crystal & symmetry & theory & result & expt. \\
\hline
AgF$_6$Ru & #132 & r2SCAN+rVV10 & computed lowest direct bandgap 1.14 eV & - \\
CrI2 & Immm & r2SCAN+rVV10 & computed lowest direct bandgap 1.54 eV & - \\
F$_6$PdPt & #163 & DFT (PBE) & computed lowest direct bandgap 0.99 eV & - \\
AlNbO$_4$ & #63 & r2SCAN+rVV10 & computed lowest direct bandgap 1.54 eV & - \\
AlAs$_5$Ga$_4$ & #119 & hybrid DFT (HSE06) & computed lowest direct bandgap 1.59 eV & Al0.2Ga0.8As (alloy, F-43m): band gap = 1.76 eV (film, low temperature, -400 mV bias, photocurrent onset) \\
TiICl$_2$ & #1 & r2SCAN+U & computed lowest direct bandgap 1.59 eV & - \\
CuLaSe$_2$ & #14 & HSEsol & computed lowest direct bandgap 1.71 eV; crystallographic density D$_x$ 6.62 g/cm³; signed distance to the hull of all other phases (positive above) -33 meV/atom & density = 6.65 g/cm³ (monoclinic, X-ray) \\
NbO$_6$Sr$_2$Y & #107 & hybrid DFT (HSE06) & computed lowest direct bandgap 4.49 eV & NbO6Sr2Y (P21/c): band gap = 3.9 eV (powder, diffuse reflectance) \\